Calculated properties

## C15 HfMo2
r²SCAN+rVV10 results
E_f: -0.16 eV/atom
observed: formation enthalpy = -19.2 kJ/mol (powder, high-temperature direct synthesis calorimetry)